LiRbO [Cmce]
functional: r²SCAN+rVV10
volume: 15.9 Å³ per atom
expt.: LiRbO (Pnma): volume = 17.11 Å³/atom (diffraction)

LiAl2AsS2 [I-4m2]
functional: r²SCAN+rVV10
shear modulus: 30 GPa
Young's modulus: 77 GPa

Bi2LaO4I [P4/mmm]
functional: HSE06 hybrid DFT
calculated least direct gap: 2.42 eV

Pd6Ba9O2 [R3], (11-23) face
functional: r2SCAN meta-GGA
surface energy: 0.51 J/m²

LiFePO4 [Pnma]
functional: r²SCAN+U
net moment: 0.00 μB per atom
expt.: saturation moment per atom = 0.6286 μB (orthorhombic olivine, single crystal, in a saturating field, 5 K, pulsed-field magnetization)

NaMg2Zr3 [P-6m2]
functional: r²SCAN+rVV10
density: 3.96 g/cm³
energy above competing phases: 95 meV/atom
cohesive energy: 3.70 eV/atom
states at Fermi level: 0.64 per eV per atom

Al3GaSb3As [Pmn21], (230) face
functional: r²SCAN+rVV10
surface energy: 0.71 J/m²

Al2Mg2Ba2Li2GeSiN8 [C2]
functional: an estimate of Ce³⁺'s light (PBEsol ΔSCF and a learned potential's force constants)
estimated Stokes shift of Ce³⁺: 0.15 eV
estimated width of each of Ce³⁺'s two emission bands at 300 K: 160 meV

Zr3ScN4 [Pm-3m]
functional: DFT (PBEsol)
shear modulus: 172 GPa
Young's modulus: 423 GPa

Sn3InRh4 [R3]
functional: r2SCAN meta-GGA
net moment: 0.00 μB per atom

TaHfLaO6 [P212121]
functional: HSE06 hybrid DFT
electronic permittivity: 4.23
lowest optical vibration at Γ: 58 cm⁻¹
highest vibration at Γ, with the longitudinal shift: 866 cm⁻¹

TlInS2 (thallium indium disulfide) [P212121], Cd_In defect
functional: the study of a defect in HSE06 (with r²SCAN+rVV10's lattice and size correction)
defect's donor level by HSE06, below the conduction-band bottom: 2.43 eV
defect's acceptor level by HSE06, above the valence-band top: 0.04 eV
defect's deepest level by HSE06, from the nearer band edge: 0.04 eV

Ca10Sb2Te7 [I-4m2]
functional: r²SCAN+rVV10
net moment: 0.00 μB per atom

Ir2Si3S3 [R-3]
functional: r²SCAN+rVV10
density: 6.93 g/cm³
energy above competing phases: -1 meV/atom
cohesive energy: 5.59 eV/atom

Ra2TeO5 [Pnma]
functional: DFT (PBEsol)
energy of formation: -2.09 eV per atom

GaVO4 [I-4]
functional: r²SCAN+U
density: 2.63 g/cm³
energy above competing phases: 36 meV/atom

RbLiCeO3 [Cmcm]
functional: r2SCAN meta-GGA
shear modulus: 33 GPa
Young's modulus: 83 GPa

CoAsP [P21/c], (100) face, treated as non-magnetic
functional: r2SCAN meta-GGA
surface energy: 1.18 J/m²

ScAsS [Cmce], v_Sc^0 defect
functional: r2SCAN meta-GGA
change of the net moment by a vacancy: 0.00 μB

Ta3MnSe6 [P6322]
functional: r²SCAN+rVV10
volume: 20.5 Å³ per atom

CuAcAs2 [P21/m]
functional: r²SCAN+rVV10
bulk modulus: 82 GPa

InCd2AgS4 [Cm]
functional: r²SCAN+rVV10
energy of formation: -0.65 eV per atom

WTi3 [Fm-3m]
functional: r2SCAN meta-GGA
net moment: 0.54 μB per atom

Ir2Ta [Pnma]
functional: r2SCAN meta-GGA
energy of formation: -0.68 eV per atom

Zr3AlN2 [P63/mmc]
functional: r2SCAN meta-GGA
density: 6.11 g/cm³
energy above competing phases: 46 meV/atom
cohesive energy: 6.48 eV/atom
states at Fermi level: 0.39 per eV per atom

FeYSi [P4/nmm]
functional: r2SCAN meta-GGA
bulk modulus: 94 GPa

VAl2Li2O5 [C2/m]
functional: r²SCAN+U
calculated band gap: 3.28 eV

Al6Sr4O13 [I-43m]
functional: HSE06 hybrid DFT
calculated band gap: 4.89 eV

KBa2BiI2 [P4/mmm]
functional: r²SCAN+rVV10
volume: 39.9 Å³ per atom

BaInGeF [P4/nmm], (101) surface
functional: r²SCAN+rVV10
work function: 3.80 eV

Mg7O6(OH)F [P-3m1]
functional: r²SCAN+rVV10
holes' least distance to the next band, among the states near their edge: 0.00 eV
hole mass in the lightest direction: 2.15 mₑ
distance from the holes' edge to the other spin's: 0.00 eV
holes' distance to the next band at their edge: 0.00 eV

ZnGeTeO6 [P312]
functional: HSE06 hybrid DFT
calculated least direct gap: 4.24 eV
density: 6.16 g/cm³
energy above competing phases: -1 meV/atom